Computed values

- hexagonal HfTaNb<sub>4</sub>N<sub>6</sub> [P-6m2]: DFT-PBEsol calculated VBM–CBM gap 0.00 eV
- ScIn2AlN4 [Cmmm], -3% uniaxial strain along [001]: DFT-r2SCAN atomic volume 11.2 Å³ per atom
- TiPdNiGa [F-43m]: DFT-PBEsol minimum optical phonon frequency ω<sub>min</sub> at the Γ point (imaginary modes negative) 88.54 cm^-1
- orthorhombic aluminium antimonate [Cmcm]: TASK calculated smallest valence-to-conduction band gap at the same k-point 2.892 eV
- tetragonal LaRh<sub>2</sub>Si<sub>2</sub>N [I4/mmm], +4.5% biaxial strain in the (100) plane: r2SCAN+SOC DOS within ~0.2 eV of E<sub>F</sub> 0.417 states/eV per atom, strain energy per atom 52.69 meV/atom, mean in-plane stress (negative in compression) 11.02 GPa
- trigonal Al<sub>8</sub>P<sub>4</sub>As<sub>3</sub>Sb [P3m1], -0.75% uniaxial strain along [11-20]: r2SCAN+SOC strain energy per atom 0.487 meV/atom, axial stress under uniaxial loading (tensile positive) -0.931 GPa
- tetragonal Ti<sub>5</sub>MoSi<sub>2</sub> [P-4m2]: PET-MAD-S 1.6 (machine-learned potential) atomic volume 15.1 Å³ per atom
- triclinic AgSnF<sub>6</sub> [P-1], +3% biaxial strain in the (001) plane: DFT-PBEsol (remark: doubtful: two programs disagree under PBEsol) atomic volume 16.0 Å³ per atom; vs experiment: unstrained AgSnF6 (P-1): volume 14.73 Å³/atom (diffraction)
- tetragonal Nb<sub>3</sub>Ru<sub>4</sub>Al [I4/mmm]: HISS DOS within ~0.2 eV of E<sub>F</sub> 0.352 states/eV per atom
- trigonal FrLi<sub>3</sub>S<sub>2</sub> [P-3m1]: r2SCAN+SOC directional harmonic mean hole mass ⟨1/m<sub>h</sub>*⟩⁻¹ 2.915 m0
- orthorhombic strontium dioxide [Cmcm], on the lattice of CaO2: DFT-r2SCAN minimum optical phonon frequency ω<sub>min</sub> at the Γ point (imaginary modes negative) -87.01 cm^-1
- tetragonal ScIn<sub>4</sub>N<sub>5</sub> [I-4m2]: DFT-PBEsol elastic tensor component C<sub>33</sub> 168.7 GPa, elastic tensor component C<sub>44</sub> 72.11 GPa, Poisson's ratio ν<sub>H</sub> in the Hill approximation 0.341, polycrystalline longitudinal sound velocity 5.695 km s⁻¹, polycrystalline shear wave velocity 2.800 km s⁻¹, Debye temperature (elastic) 377.7 K